{"compound": "Mg5BeS3Te3", "space_group": "Cm, monoclinic", "method": "DFT-r2SCAN", "direction-averaged hole mass m_h (harmonic mean) [mₑ]": 0.646, "optical transition energy (median) [eV]": 6.207}
{"compound": "HfZr2NbN4", "space_group": "P4/mmm", "system": "Ti substituting for Zr, 1 in 8", "method": "DFT-r2SCAN", "a-axis length [Å]": 3.188, "c [Å]": 9.038, "average nearest-neighbor distance at the 6-coordinate dopant site [Å]": 2.202, "relative variation of the volume per atom [%]": -1.264}
{"compound": "W3Si4(100) slab", "space_group": "I4/mmm, tetragonal", "system": "thickness t = 7.9 Å", "method": "DFT-r2SCAN", "⟨d_NN⟩ [Å]": 2.549, "separation of the film's two opposite outermost atomic planes [Å]": 6.402, "smallest interatomic separation [Å]": 2.505}
{"compound": "TiAl", "space_group": "R-3m, rhombohedral", "experiment": "TiAl (P4/mmm): formation enthalpy = -72.81 kJ/mol", "method": "DFT-HSE06", "remark": "doubtful: it includes the strain energy of another functional's geometry", "formation enthalpy [eV per atom]": -0.10}